Calculated properties

We ran DFT-HSE06 on Sn2PbO6 (space group Cm) and found that its electron effective mass is 0.24 m_e.
When the yttrium indium scandium telluride YInSc2Te2 (space group P4mm) is calculated with WC, the density of states within about 0.2 eV of the Fermi level is 1.022 states/eV per atom.
When ordered PtSe1.2Te0.8 (space group P3m1) is calculated with HSE06+D3(BJ), the elastic constant C33 is 84.22 GPa, the elastic constant C44 is 58.35 GPa and the Poisson's ratio (Hill average) is 0.254.
When AlSe (space group Fm-3m) is calculated with DFT-r2SCAN (remark: doubtful: it includes the strain energy of another functional's geometry), the formation energy is -0.44 eV/atom.
When Pb2CaAsBr2Cl (space group P4/mmm) is calculated with OFR2, the volume is 30.6 Å³/atom.
When intermetallic La2FeSn (space group R3m) is calculated with DFT-r2SCAN (remark: not the ground state), the magnetic moment is 0.46 μB/atom.
When GaB2P3 (space group Imm2) is calculated with HSE06@PBE, the calculated smallest direct gap is 1.506 eV.
We ran DD-RSH-CAM on the cadmium hafnium nitride CdHfN2 (space group I-42d) (using the ZnHfN2 cell parameters) and found that its calculated smallest direct gap is 4.087 eV.
When intermetallic Co7Ga (space group Fm-3m) is calculated with PET-OMat-S (machine-learned potential), the volume is 11.2 Å³/atom.
We ran DFT-r2SCAN on the strontium magnesium titanium oxide SrMg2Ti2O7 (space group Imm2) (under 4 GPa) and found that its volume is 10.8 Å³/atom.
We ran DFT-HSE06 on ordered Hg0.25Mg0.75Se0.75Te0.25 (space group P3m1) (+2.4% equibiaxial strain in (11-20)) and found that its calculated smallest direct gap is 1.022 eV, its energy relative to the unstrained cell is 6.930 meV/atom and its mean in-plane stress, positive in tension is 1.639 GPa.
When CrW2Se4Te2 (space group P3m1) (-2.4% uniaxial strain parallel to [0001]) is calculated with LDA+U (remark: not the ground state; doubtful), the volume is 20.9 Å³/atom.
When Fe2BiSbO8 (space group Immm) (+2.4% uniaxial strain along [100]) is calculated with TASK, the magnetic moment is 0.00 μB/atom.
When the sodium magnesium antimonide NaMgSb (space group P4/nmm) is calculated with mBEEF, the calculated smallest direct gap is 1.528 eV.
When Be4Se3O (space group P-43m) (uniaxial ε_[110] = +2%, ε_⊥ = 0) is calculated with DFT-r2SCAN, the lowest optical phonon at the zone centre (negative if imaginary) is 152.9 cm⁻¹, the mean electronic relative permittivity is 5.456 and the long-wavelength refractive index (mean over directions) is 2.336.
When intermetallic Ta3Ru4Cu (space group Pmmm) (+4.5% uniaxial strain parallel to [001]) is calculated with DFT-r2SCAN, the lattice constant a is 3.166 Å, the lattice constant b is 4.284 Å, the lattice constant c is 9.020 Å, the density is 13.72 g/cm³, the mean distance to the nearest neighbour is 2.641 Å and the shortest distance from Cu to its first shell of neighbours is 2.663 Å.
When Sr2PtO4 (space group Cmmm) (on the lattice of Ca2PtO4) is calculated with DFT-r2SCAN, the lowest optical phonon at the zone centre (negative if imaginary) is 52.62 cm⁻¹, the mean electronic relative permittivity is 4.160 and the long-wavelength refractive index (mean over directions) is 2.040.
We ran DFT-PBEsol on hexagonal MgCsCl3 (space group P6_3/mmc) and found that its calculated band gap is 5.22 eV. In experiments on it, the band gap is 8.5 eV.
We ran MACE-MPA-0 (machine-learned potential) on SnGe (space group P-3m1) (remark: without LO-TO splitting) and found that its highest zone-center phonon is 218 cm-1.
When ordered Sr0.5Ca0.5SnO3 (space group Imm2) is calculated with DFT-r2SCAN (remark: without LO-TO splitting), the highest zone-center phonon is 757 cm-1.
When Eu4Sb2O (space group I4/mmm) is calculated with DFT-PBEsol, the lattice constant a is 4.772 Å, the lattice constant c is 16.52 Å, the density is 7.660 g/cm³ and the mean distance to the nearest neighbour is 2.729 Å. Experiment gives it a = 4.919, c = 17.124 Å.
We ran DFT-r2SCAN on Ga5AsSb4 (space group R3m) and found that its lattice constant a is 4.277 Å, its lattice constant c is 52.32 Å, its density is 5.473 g/cm³ and its mean distance to the nearest neighbour is 2.592 Å.
When Ga3AlN4 (space group R3m) (+0.8% uniaxial strain along [11-20]) is calculated with DFT-PBEsol, the energy relative to the unstrained cell is 0.627 meV/atom and the uniaxial stress, positive in tension is 2.244 GPa.
We ran DFT-HSE06 on the yttrium silver germanide YAg3Ge (space group P4mm) and found that its density of states within about 0.2 eV of the Fermi level is 0.402 states/eV per atom.